First-principles data

## Li2Mg2S3 (R-3m)
time-dependent LDA results
main EELS peak energy (TDDFT): 17.4 eV

## Cs2CaH4 (I4/mmm)
DD-RSH-CAM with spin-orbit coupling results
calculated energy band gap: 5.57 eV

## YOI (P4/nmm)
hybrid DFT (HSE06) results
calculated Eg^dir: 4.70 eV

## orthorhombic Na3VSeS3 (Cmc21, orthorhombic)
r2SCAN+rVV10 results
total magnetic moment per atom: 0.00 μ_B/atom

## tetragonal CsPd4CdTe2 (P4/mmm, tetragonal)
DFT (r2SCAN) results
total magnetic moment per atom: 0.00 μ_B/atom

## trigonal Tl2TiS2 (P-3m1, trigonal)
r2SCAN+rVV10 results
total magnetic moment per atom: 0.00 μ_B/atom

## orthorhombic Cs2TeSe2 (Cmc21, orthorhombic)
r2SCAN+rVV10 results
energy relative to competing phases: -58 meV/atom

## orthorhombic Ca2InSbTe4 (Cmmm, orthorhombic)
r2SCAN+rVV10 results
atomic volume: 31.9 A^3/atom

## tetragonal Mg2Ni (I4/mcm, tetragonal)
DFT (r2SCAN) results
formation energy per atom: -0.12 eV/atom
measured: Mg2Ni (P6222): formation enthalpy -36.3 kJ/mol (calorimetry)

## rhombohedral RbNF6 (R-3, rhombohedral)
hybrid DFT (HSE06) results
calculated energy band gap: 4.63 eV

## orthorhombic NiSeO4 (Cmcm, orthorhombic)
hybrid DFT (HSE06) results
calculated energy band gap: 4.37 eV

## InGe2Br4F3 (P-6m2)
rev-vdW-DF2 results
density: 4.10 g/cm3
electronic DOS g(EF): 0.201 per eV per atom